At the r2SCAN+rVV10 level, AlB₇N₈ (P6̄m2) (remark: doubtful: it includes the strain energy of another functional's geometry) shows an E_f of -1.22 eV per atom. According to r²SCAN, ZrNbCN (P4/mmm) has an E_f of -1.29 eV per atom. At the SevenNet-0+D3(BJ) (machine-learned potential) level, As₂Sb₂Se₃Te₃ (Cm) shows an E_f of -0.14 eV per atom. At the SCAN level, In₃GaPSb₃ (Pmm2) (remark: doubtful: it includes the strain energy of another functional's geometry) shows an E_f of -0.15 eV per atom. At the PBE+U level, Y₃Fe₅GeO₁₄ (P3) shows an E_f of -2.48 eV per atom. At the GGA-PBE level, Mg₃AlGaO₆ (R3m) (remark: doubtful: it includes the strain energy of another functional's geometry) shows an E_f of -2.53 eV per atom. At the PET-OMAD-S (machine-learned potential) level, In₅GaBi₆ (P4̄m2) shows an E_f of 0.00 eV per atom. According to GGA-PBE, ZnGa₂S₂Se₂ (Cmm2) has an E_f of -0.70 eV per atom. At the GGA-PBE level, AlGaP2 (P3m1) shows an E_f of -0.52 eV per atom. At the GGA-PBE level, In₄AlP₃As₂ (R3m) shows an E_f of -0.28 eV per atom. At the GGA-PBE level, Ni₅Au₇AgSb₃ (Amm2) (remark: doubtful: it includes the strain energy of another functional's geometry) shows an E_f of 0.17 eV per atom. According to DFT-LDA, TlMgLaMoO₆ (F4̄3m) (remark: doubtful: it includes the strain energy of another functional's geometry) has an E_f of -2.49 eV per atom. According to r²SCAN, ZrTiO₄ (P4̄m2) (remark: doubtful: it includes the strain energy of another functional's geometry) has an E_f of -3.44 eV per atom. In experiments on ZrTiO4 (orthorhombic alpha-PbO2 type, disordered, Pbcn), the formation enthalpy is -2015 kJ/mol (powder, 298 K, oxide-melt solution calorimetry with tabulated oxide enthalpies). At the DFT-LDA level, Ti₂Ni (I4/mcm) shows an E_f of -0.30 eV per atom. Experimentally, Ti2Ni (Fd-3m) has a formation enthalpy of -20 kcal/mol (298 K). At the GGA-PBEsol level, Sr₆GaAs₅ (P6₃/mcm) shows an E_f of -1.03 eV per atom. At the optB86b-vdW level, TaMo₃S₈ (Pmm2) (remark: doubtful: it includes the strain energy of another functional's geometry) shows an E_f of -1.09 eV per atom. At the PET-OMat-S (machine-learned potential) level, ThPd₂Ge₂ (I4/mmm) shows an E_f of -0.81 eV per atom. According to MACE-MPA-0 (machine-learned potential), Pd2Si (P-62m) has an E_f of -0.69 eV per atom. In the lab, Pd2Si (P-62m) shows a formation enthalpy of -240.2 kJ/mol. At the DFT-LDA level, NbWO₄ (Cmmm) (remark: doubtful: it includes the strain energy of another functional's geometry) shows an E_f of -2.58 eV per atom. According to GGA-PBE, La₂TiScO₆ (P4/mmm) (remark: doubtful: it includes the strain energy of another functional's geometry) has an E_f of -3.24 eV per atom. According to GGA-PBE, PdNi₃SiGe₃ (Pm) has an E_f of -0.32 eV per atom. At the SevenNet-0 (machine-learned potential) level, TiSiC₂ (Cm) shows an E_f of -0.24 eV per atom. At the PET-MAD-S 1.6 (machine-learned potential) level, Ga₆SbPSe₄ (C2/m) shows an E_f of -0.29 eV per atom. At the rVV10 level, GeSb₂Te₄ (R3m) shows an E_f of -0.11 eV per atom. Measurements on GeSb2Te4 (phase not stated) find a formation enthalpy of -92 kJ/mol. According to revPBE, a 2D sheet of SnZrS₄ (remark: doubtful: it includes the strain energy of another functional's geometry) has an E_f of -0.87 eV per atom. According to DFT-LDA, Cd4Zn2SeS5 (P3m1) has an E_f of -0.70 eV per atom. According to GGA-PBE, LaNaOS (P4/nmm) has an E_f of -2.27 eV per atom. At the GGA-PBEsol level, Ru₂CoNiSi₈ (R3m) (remark: doubtful: it includes the strain energy of another functional's geometry) shows an E_f of -0.42 eV per atom. At the SevenNet-0 (machine-learned potential) level, In4O4SeS (P-6m2) shows an E_f of -1.19 eV per atom. At the PBE+rVV10L level, Mo₂S₃Te (P3m1) (remark: doubtful: it includes the strain energy of another functional's geometry) shows an E_f of -0.73 eV per atom. At the vdW-DF-cx level, GeO₂ (C222₁) (remark: doubtful: it includes the strain energy of another functional's geometry) shows an E_f of -1.44 eV per atom. Experimentally, GeO2 (phase not stated) has a formation enthalpy of -551 kJ/mol (298 K). According to r²SCAN, Al4AsP3 (P-43m) has an E_f of -0.71 eV per atom.